According to HSE06, CaPdBN in P4/nmm has a calculated maximum bandgap in the neighbourhood of the Fermi energy of 0.306 eV and a calculated energy separation between the highest filled and lowest empty states of 0.306 eV. According to HSE06, Ge$_8$SSe$_5$Te$_2$ in Pm has a calculated maximum bandgap in the neighbourhood of the Fermi energy of 1.242 eV and a calculated energy separation between the highest filled and lowest empty states of 1.242 eV. At the HSE06 level, Cs incorporated on the K sublattice (CsK) in rinneite K$_3$NaFeCl$_6$ (1 in 12) (remark: doubtful: the cells may differ in a second way, such as a distortion that only some of them made, so their differences needn't come from the stated change) shows a calculated maximum bandgap in the neighbourhood of the Fermi energy of 3.879 eV and a calculated energy separation between the highest filled and lowest empty states of 3.879 eV. According to r2SCAN, Cs$_6$Na$_3$Ir$_3$OCl$_{17}$ in P1 (remark: doubtful) has a calculated maximum bandgap in the neighbourhood of the Fermi energy of 0.764 eV. At the HSE06 level, NaTlCdTe$_2$ in C2/m shows a calculated maximum bandgap in the neighbourhood of the Fermi energy of 1.659 eV and a calculated energy separation between the highest filled and lowest empty states of 1.659 eV. According to PBEsol, Sc$_3$In$_2$Al$_2$N$_7$ in R3m has a calculated maximum bandgap in the neighbourhood of the Fermi energy of 0.867 eV and a calculated energy separation between the highest filled and lowest empty states of 0.867 eV. According to AM05, a neutral Pb vacancy in KPbIrH6 in P3m1 (72-atom cell) has a calculated maximum bandgap in the neighbourhood of the Fermi energy of 1.402 eV and a calculated energy separation between the highest filled and lowest empty states of 0.000 eV. According to LDA, RbTe in Pbam has a calculated maximum bandgap in the neighbourhood of the Fermi energy of 0.706 eV and a calculated energy separation between the highest filled and lowest empty states of 0.706 eV. At the r2SCAN level, Ru incorporated on the Si sublattice (RuSi) in chalcopyrite zinc silicon arsenide (1 in 8) shows a calculated maximum bandgap in the neighbourhood of the Fermi energy of 0.570 eV and a calculated energy separation between the highest filled and lowest empty states of 0.570 eV. In experiments on undoped ZnSiAs2 (I-42d), the band gap is 1.7 eV. According to PBEsol, Al incorporated on the Tl sublattice (AlTl) in PdTl$_2$Br$_2$Cl$_4$ in I4/mmm (1 in 8) has a calculated maximum bandgap in the neighbourhood of the Fermi energy of 0.278 eV and a calculated energy separation between the highest filled and lowest empty states of 0.239 eV. At the HSE06 level, Lu incorporated on the Y sublattice (LuY) in YGaF$_6$ in Fm-3m (1 in 8) shows a calculated maximum bandgap in the neighbourhood of the Fermi energy of 8.960 eV and a calculated energy separation between the highest filled and lowest empty states of 8.960 eV. According to PBEsol, Si incorporated on the Al sublattice (SiAl) in Al$_2$BiSbO$_8$ in Cmmm (1 in 4) has a calculated maximum bandgap in the neighbourhood of the Fermi energy of 1.073 eV and a calculated energy separation between the highest filled and lowest empty states of 0.000 eV. At the PBEsol level, Al incorporated on the Zn sublattice (AlZn) in CdZnGeSe$_4$ in I-4 (1 in 5) shows a calculated maximum bandgap in the neighbourhood of the Fermi energy of 0.690 eV and a calculated energy separation between the highest filled and lowest empty states of 0.000 eV. According to HSE06, Cl incorporated on the I sublattice (ClI) in ordered Mg$_{0.5}$Hg$_{0.5}$I in P6$_3$/mmc (25% Cl) has a calculated maximum bandgap in the neighbourhood of the Fermi energy of 3.363 eV and a calculated energy separation between the highest filled and lowest empty states of 3.363 eV. According to HSE06, As incorporated on the Se sublattice (AsSe) (site 1 of 2) in Tl$_2$Hg$_3$Se$_4$ in C2/c (1 in 16) has a calculated maximum bandgap in the neighbourhood of the Fermi energy of 1.359 eV and a calculated energy separation between the highest filled and lowest empty states of 0.000 eV. Experimentally, undoped Tl2Hg3Se4 (C2/c) has an optical gap of 1.57 eV (at an unstated temperature). According to vdW-DF-cx, As substituting for Al in Ca4Al6O13 in I-43m (8.33% As) has a calculated maximum bandgap in the neighbourhood of the Fermi energy of 3.232 eV and a calculated energy separation between the highest filled and lowest empty states of 3.232 eV. According to r2SCAN+D4, As substituting for Al (site 1 of 2) in SrAl4O7 in C2/c (1 in 16) has a calculated maximum bandgap in the neighbourhood of the Fermi energy of 4.132 eV and a calculated energy separation between the highest filled and lowest empty states of 4.132 eV. In the lab, SrAl4O7 (C2/c) shows an optical gap of 5.11 eV (powder, doped with 15% Dy3+, combustion synthesis, UV absorption). At the HISS+SOC level, Si incorporated on the Sn sublattice (SiSn) in CsKZnSn in P2$_1$/m (1 in 8) shows a calculated maximum bandgap in the neighbourhood of the Fermi energy of 0.665 eV and a calculated energy separation between the highest filled and lowest empty states of 0.665 eV. At the PBE0 level, NaAg$_2$PS$_4$ in I-42m shows a calculated maximum bandgap in the neighbourhood of the Fermi energy of 3.446 eV and a calculated energy separation between the highest filled and lowest empty states of 3.446 eV. According to HSE06, ordered Cd$_{0.125}$Zn$_{0.875}$Te in P3m1 has a calculated maximum bandgap in the neighbourhood of the Fermi energy of 1.879 eV and a calculated energy separation between the highest filled and lowest empty states of 1.879 eV. According to HISS, ordered Mg$_{0.125}$Cd$_{0.875}$Te in I-42m has a calculated maximum bandgap in the neighbourhood of the Fermi energy of 2.053 eV and a calculated energy separation between the highest filled and lowest empty states of 2.053 eV. According to HSE06, Sn substituting for Al in InGa4AlSb6 in Pm (1 in 4) has a calculated maximum bandgap in the neighbourhood of the Fermi energy of 0.543 eV and a calculated energy separation between the highest filled and lowest empty states of 0.000 eV. According to r2SCAN+rVV10, PbCdSe$_2$ in R3m has a calculated maximum bandgap in the neighbourhood of the Fermi energy of 1.338 eV and a calculated energy separation between the highest filled and lowest empty states of 1.338 eV. According to HSE06, K$_2$NaSbO$_4$ in I-4 has a calculated maximum bandgap in the neighbourhood of the Fermi energy of 4.525 eV and a calculated energy separation between the highest filled and lowest empty states of 4.525 eV.